DFT results

- ordered Hf0.5Ti0.5OS (space group Cmmm): GGA-PBE volume 15.6 Å³ per atom
- ordered Mg0.5Zn0.5 (space group Pm-3m), P = 5 GPa: AM05 volume 16.1 Å³ per atom
- alpha-AuO2F6, biaxial ε_∥ = +4.5%, (001) plane: r2SCAN+D3(BJ) volume 12.7 Å³ per atom; vs experimental value: unstrained AuO2F6 (P-1): volume 13.27 Å³/atom (diffraction)
- Mg2AuSn (space group F-43m): GGA-PBEsol volume 20.4 Å³ per atom